Q: What does PET-OMAD-S (machine-learned potential) give for CSi9 [R3m, rhombohedral]?
A: The enthalpy of formation is 0.17 eV/atom.

Task: estimate the DFT-r2SCAN result for RuGe2 [Cmce].
Answer: longest center-to-vertex distance in the Ge coordination polyhedron 3.064 angstrom

Q: What does DFT-PBEsol give for NaTaN2 [R-3m] (+3% biaxial strain in the (0001) plane) (remark: without LO-TO splitting)?
A: The maximum zone-center phonon frequency (no LO-TO splitting) is 631 cm^-1.

Task: estimate the DFT-PBEsol result for ZrCuHg2 [F-43m] (+3% biaxial strain in the (001) plane).
Answer: volume 18.4 Å^3/atom
When unstrained ZrCuHg2 (F-43m) is measured, the volume is 21.07 Å³/atom (diffraction).